rigid-ion Morse (force field) gives ordered Sn0.5Ge0.5O2 (Cmmm, #65) (+1.5% biaxial strain in the (001) plane) a volume of 10.9 Å³ per atom.

r2SCAN+D3(BJ) gives H (I4/mmm) (at 1 GPa) (remark: without LO-TO splitting) a highest zone-center phonon frequency of 4403 cm⁻¹. Experiment gives H2 (P63/mmc) at ambient pressure a highest zone-centre phonon of 4150 cm⁻¹ (coherent Raman spectroscopy of the Q1(0) vibron).

DFT-r2SCAN gives Y3TaSe7 (Cmcm) a formation energy of -1.63 eV per atom.

PET-MAD-S 1.6 (machine-learned potential) predicts that CdAsP (I212121) has a volume of 24.1 Å³ per atom.

r2SCAN+D3(BJ)+SOC predicts that Br6GaRbZn (P312, #149) (on the lattice of RbZnInBr6) has a calculated band gap of 2.84 eV.

DFT-HSE06 predicts that S4Sn3Sr (R-3m, #166) has a calculated band gap of 0.60 eV.

HISS predicts that Pt5SiSn (P4/mmm, #123) has a density of states within about 0.2 eV of the Fermi level of 0.114 states/eV per atom.

DFT-HSE06 gives AgGa6Zn (P4/mmm, #123) (on the lattice of MgZnGa6) a density of states within about 0.2 eV of the Fermi level of 0.312 states/eV per atom.